Computed values

r2SCAN predicts that HgTe (P2/c) has a net spin moment of 0.00 μ_B/atom.

r2SCAN+rVV10 predicts that Cs$_6$PI$_3$ (R-3c) has a net spin moment of 0.00 μ_B/atom.

PBE predicts that SnF$_4$ (I4/mmm) has a net spin moment of 0.00 μ_B/atom.

r2SCAN predicts that MgFe$_3$V$_2$O$_8$ (C2/m) (remark: the magnetic order is undecided) has a net spin moment of 0.05 μ_B/atom.

PBE gives LiCoF$_4$ (P2$_1$/c) a net spin moment of 0.00 μ_B/atom.

r2SCAN gives Na3Y2GaO6 (C2/m) a net spin moment of 0.00 μ_B/atom.

r2SCAN+D4 predicts that POBr3 (Pnma) has a net spin moment of 0.00 μ_B/atom.

r2SCAN+U predicts that NaCoAlF6 (R3) has a net spin moment of 0.00 μ_B/atom.

r2SCAN gives BHS (I-4) a net spin moment of 0.00 μ_B/atom.

r2SCAN gives Y$_2$FeSi$_2$ (C2/m) a net spin moment of 0.00 μ_B/atom.

r2SCAN+U gives LiVF$_3$ (P6$_3$22) a net spin moment of 0.60 μ_B/atom.

r2SCAN gives CuFe$_4$Au$_3$O$_{12}$ (Im-3) a net spin moment of 0.03 μ_B/atom.

r2SCAN predicts that Ti2WC3 (Immm) has a net spin moment of 0.00 μ_B/atom.

r2SCAN+U predicts that AlCrSbO6 (P312, #149) has a net spin moment of 0.00 μ_B/atom.

PBE predicts that Ba$_3$Ho$_4$O$_9$ (R32) (remark: 4f moments left out) has a net spin moment of 0.00 μ_B/atom.

r2SCAN+rVV10 predicts that K$_2$CaSc$_2$S$_5$ (R3m) has a net spin moment of 0.00 μ_B/atom.

PBEsol predicts that Rb3YF6 (P21/c) has a net spin moment of 0.00 μ_B/atom.

PBE predicts that RbEuGdF$_6$ (P-6) has a net spin moment of 0.00 μ_B/atom.

HSE06 predicts that SrAlTaO$_5$ (Cmme) has a net spin moment of 0.00 μ_B/atom.

r2SCAN predicts that AcNi$_2$Sn$_2$ (I4/mmm) has a net spin moment of 0.00 μ_B/atom.

r2SCAN predicts that InAlSe2 (P-6m2) has a net spin moment of 0.00 μ_B/atom.

PBE predicts that Ni$_9$Se$_2$S$_6$ (I4/mmm) has a net spin moment of 0.00 μ_B/atom.

r2SCAN predicts that Lu2NiMnO6 (P21/c) has a net spin moment of 0.00 μ_B/atom. Experiment gives it a saturation moment per atom of 0.52 μB (2.5 K, magnetometry).

r2SCAN+rVV10 gives BaOsNbO$_6$ (P312) a net spin moment of 0.00 μ_B/atom.

r2SCAN predicts that AlRe$_2$O$_6$ (P2$_1$/c) has a net spin moment of 0.00 μ_B/atom.

r2SCAN+rVV10 predicts that GdWO$_4$Br (P-1) (remark: the magnetic order is undecided) has a net spin moment of 0.00 μ_B/atom.

r2SCAN+rVV10 gives Hg5In2Te8 (I-4m2) a net spin moment of 0.00 μ_B/atom.

r2SCAN gives TiMn$_2$ (R-3m) a net spin moment of 0.61 μ_B/atom.

r2SCAN gives NaCrH$_4$ (C2/c) a net spin moment of 0.00 μ_B/atom.

r2SCAN predicts that LiHoO2 (P3m1) (remark: 4f moments left out) has a net spin moment of 0.00 μ_B/atom.

PBE predicts that ThCo$_2$Ge$_2$ (I4/mmm) has a net spin moment of 0.26 μ_B/atom.

PBEsol gives LaCuSnS$_3$ (Pmmn) a net spin moment of 0.00 μ_B/atom.